| crystal | space group | case | theory | remark | result | measured |
|---|---|---|---|---|---|---|
| Cd2 O6 Sb1 Y1 | R3 | - | HSE | - | theoretical smallest direct gap 3.506 eV | - |
| MgB2GeN4 | I-42m | - | evGW@r²SCAN | - | theoretical smallest direct gap 4.786 eV | - |
| BaMgAg2Te2F2 | P4mm | - | HSE | - | theoretical smallest direct gap 1.037 eV | - |
| Ca2 Hf3 O8 | C2/m | +2.25% shear strain between [100] and [010] | HSE | - | theoretical smallest direct gap 5.986 eV | - |
| Co2 Nb1 Si2 Ta1 | P4̄m2 | -1.5% biaxial strain in the (001) plane | TASK | - | theoretical smallest direct gap 1.702 eV | - |
| Ga1 N4 Sc3 | Pmmn | - | r²SCANh | - | theoretical smallest direct gap 1.520 eV | - |
| Tl3SbS3 | R3m | - | PBE0 | - | theoretical smallest direct gap 2.672 eV | - |
| LaRhF6 | R-3 | - | GGA-PBEsol | - | theoretical smallest direct gap 1.934 eV | - |
| SnGe4O9 | C2 | - | AM05 | - | theoretical smallest direct gap 3.573 eV | - |
| F6 Hg1 Ni1 | R3̄ | - | LDA+U | - | theoretical smallest direct gap 1.702 eV | - |
| P1 Si1 | R3m | +3% uniaxial strain along [1-100], other dimensions held | M06-SX | - | theoretical smallest direct gap 2.397 eV | unstrained P1 Si1 (Cmc21): band gap 1.71 eV |
| C2 In1 K1 O6 | R3̄ | +1.6% biaxial strain in the (0001) plane, other dimensions held | evGW0@r²SCAN | - | theoretical smallest direct gap 7.380 eV | - |
| Li2MgI4 | C2/m | - | HSE | - | theoretical smallest direct gap 4.253 eV | - |
| F6 Sn1 Zn1 | Fm3̄m | - | HSE | - | theoretical smallest direct gap 5.942 eV | - |
| In2 O6 Sn1 Zn1 | R3̄ | - | r²SCAN | - | theoretical smallest direct gap 1.746 eV | - |
| Be1 O4 Se1 | I4̄ | - | HSE | - | theoretical smallest direct gap 6.886 eV | - |
| Al1 As4 Ga3 | P3m1 | - | LDA | - | theoretical smallest direct gap 0.608 eV | Ga0.75Al0.25As (alloy, F-43m): band gap 1.81 eV (film, 300 K, direct, reflectivity) |
| SnF4 | I-43m | - | rVV10 | doubtful: two programs disagree under rVV10 | theoretical smallest direct gap 2.080 eV | - |
| Hf2 P2 Se1 | P3̄m1 | - | GW (G0W0 from PBE) | - | theoretical smallest direct gap 0.896 eV | - |
| zinc-blende BeO | - | +3% biaxial strain in the (001) plane | MVS | - | theoretical smallest direct gap 8.156 eV | unstrained BeO (wurtzite, P63mc): band gap 10.6 eV |
| Al1 K1 Se1 Te1 | I2₁2₁2₁ | +2.4% uniaxial strain along [010] | DD-r²SCANH | - | theoretical smallest direct gap 4.041 eV | - |
| Al2PAs | P3m1 | -2.4% biaxial strain in the (0001) plane | r²SCANh | - | theoretical smallest direct gap 3.368 eV; energy relative to the unstrained cell 15.66 meV/atom; mean in-plane stress, positive in tension -5.024 GPa | - |
| RbAgSnCl6 | P312 | - | GGA-PBEsol | - | theoretical smallest direct gap 1.678 eV | - |
| Au1 K4 P2 Rb1 | R3̄m | - | HSE03 | - | theoretical smallest direct gap 1.767 eV | - |